Computed values

| Crystal | Symmetry | Case | Theory | Volume [Å³/atom] | observed |
|---|---|---|---|---|---|
| 1T-PdTe$_2$ | - | - | MS1 | 23.9 | volume = 23.90 Å³/atom (113 K, diffraction) |
| orthorhombic MoMg$_3$P$_4$ | Pmn2$_1$, #31 | -1% uniaxial strain parallel to [100] | PET-OMAD-S (machine-learned potential) | 23.4 | - |
| tetragonal PdV$_2$ | P4/nmm, #129 | under 4 GPa | r2SCAN | 13.5 | - |
| rhombohedral CsCO$_3$ | R$\bar{3}$c, #167 | - | PBEsol | 23.2 | - |
| monoclinic ordered SrBr$_{0.25}$Cl$_{1.75}$ | Pm, #6 | - | PET-OMAD-S+D3(BJ) (machine-learned potential) | 28.4 | - |
| tetragonal B$_3$N$_2$P | I$\bar{4}$m2, #119 | -2.4% uniaxial strain parallel to [110] | GFN1-xTB (tight binding) | 7.7 | - |
| L-Mg$_2$NF | - | under 10 GPa | PBEsol | 10.1 | Mg2NF (I41/amd) at ambient pressure: volume = 11.00 Å³/atom (diffraction) |
| monoclinic W$_5$Nb$_3$ | C2, #5 | - | SevenNet-l3i5 (machine-learned potential) | 16.8 | - |
| ScRhPt2 | P4/mmm | +2% uniaxial strain along [100] | OFR2 | 15.3 | - |
| monoclinic HfScGe$_4$ | Pm, #6 | - | SevenNet-0 (machine-learned potential) | 18.5 | - |
| tetragonal Ba$_4$GeP | P4/mmm, #123 | - | MACE-MPA-0 (machine-learned potential) | 40.0 | - |
| rhombohedral RhInTe$_2$ | R$\bar{3}$m, #166 | - | optB88-vdW | 30.4 | - |